KNaSr₂Cl₆ (R3, no. 146), -1.6% biaxial strain in the (10-10) plane | r²SCAN | cell volume per atom 30.6 A^3/atom
MoCo₄Ni₃ (I4/mmm, no. 139), at 6 GPa | EAM (force field) | cell volume per atom 11.2 A^3/atom
Ti₃Mo₂Al (P4/mmm, no. 123), at 8 GPa | r²SCAN | cell volume per atom 15.3 A^3/atom
Zr2FeGaC (P4/mmm) | PET-OMat-S (machine-learned potential) (remark: not the ground state) | cell volume per atom 15.7 A^3/atom
GeSi₅ (P2/c, no. 13), +3% biaxial strain in the (001) plane | HSE | cell volume per atom 21.3 A^3/atom
A15 niobium stannide (Pm3̄n, no. 223), -1% biaxial strain in the (110) plane | HSE12s | cell volume per atom 18.4 A^3/atom; vs experiment: unstrained Nb3Sn (Pm-3n): volume 18.49 Å³/atom (diffraction)
trigonal GST147 | r2SCAN+rVV10 | cell volume per atom 31.8 A^3/atom
Rb₂PbTe₂ (Ibam, no. 72), +1.5% biaxial strain in the (001) plane | GGA-PBEsol | cell volume per atom 46.3 A^3/atom
Mo₃Al₄ (I4/mmm, no. 139) | HSE | cell volume per atom 15.1 A^3/atom
TaWMo₄CuIr (Pmm2, no. 25), +2% biaxial strain in the (010) plane | r²SCAN | cell volume per atom 15.8 A^3/atom
Co₅RuCu (I4mm, no. 107) | SevenNet-0 (machine-learned potential) | cell volume per atom 11.6 A^3/atom
CaCr2S4 (P2/m), spins parallel | GGA-PBEsol | cell volume per atom 19.1 A^3/atom
Ag₂CdSnTeS₂Se (Cm, no. 8) | SOGGA | cell volume per atom 26.3 A^3/atom
CdS (P3121) | GGA-PBEsol (remark: doubtful) | cell volume per atom 22.0 A^3/atom; vs experiment: CdS (F-43m): volume 24.81 Å³/atom (diffraction)
InGaAl₄Sb₄P₂ (Cm, no. 8) | GGA-PBEsol | cell volume per atom 26.8 A^3/atom
Ba₂ScBiNb₂O₉ (Cmmm, no. 65) | r²SCAN | cell volume per atom 13.9 A^3/atom
PdIn₂ (I4/mcm, no. 140) | GGA-PBEsol | cell volume per atom 20.0 A^3/atom
ilmenite-type zinc metagermanate (R3̄, no. 148), -0.75% biaxial strain in the (11-20) plane | PET-MAD-S 1.6 (machine-learned potential) | cell volume per atom 9.8 A^3/atom
NaAuTe (P6₃/mmc, no. 194) | r²SCAN | cell volume per atom 26.7 A^3/atom; vs experiment: volume 25.54 Å³/atom (diffraction)
CaAu₄In₂ (I4/mmm, no. 139), -1% biaxial strain in the (100) plane | GGA-PBEsol | cell volume per atom 20.0 A^3/atom
FeCoB₂ (P1, no. 1) | PET-OMat-S (machine-learned potential) | cell volume per atom 7.9 A^3/atom
C₆H₁₀Te₆ (C2, no. 5), at 6 GPa | r2SCAN+D4 | cell volume per atom 13.0 A^3/atom
C₁₀H₄F₃NO₂S (P2₁/c, no. 14), at 4 GPa | r2SCAN+D3(BJ) | cell volume per atom 9.2 A^3/atom; vs experiment: C10H4F3NO2S (P21/c) at ambient pressure: volume 11.35 Å³/atom (120 K, diffraction)
Zn₂SeTe (R3m, no. 160), R3m order with 12% unlike pairs | Stillinger-Weber (force field) | cell volume per atom 25.5 A^3/atom
ε-bismuth trioxide, -3.6% biaxial strain in the (001) plane | CHGNet 0.3.0 (machine-learned potential) (remark: doubtful: it relaxed to a cell whose proportions differ from the given one's by over 8%) | cell volume per atom 18.8 A^3/atom; vs experiment: unstrained Bi2O3 (Pccn): volume 17.62 Å³/atom (293 K, diffraction)
La₆O₆SeS₂ (P3̄1m, no. 162) | r2SCAN-L | cell volume per atom 20.0 A^3/atom
NbPt₃ (I4/mmm, no. 139), +2.4% biaxial strain in the (001) plane | GGA-PBEsol | cell volume per atom 15.6 A^3/atom; vs experiment: unstrained NbPt3 (P21/m): volume 15.35 Å³/atom (diffraction)
Co7Ga (I4/mmm) | HSE (remark: doubtful) | cell volume per atom 11.7 A^3/atom
BaAuAlF6 (P312), at 1.5 GPa | r²SCAN | cell volume per atom 15.9 A^3/atom
Rb₂Au₆SnPb (R3m, no. 160) | GGA-PBEsol | cell volume per atom 28.3 A^3/atom
ScTaCoSi₂ (C2/m, no. 12) | r²SCAN | cell volume per atom 14.7 A^3/atom
IrSeBr (Pmmn, no. 59), at 2 GPa | rVV10 | cell volume per atom 22.9 A^3/atom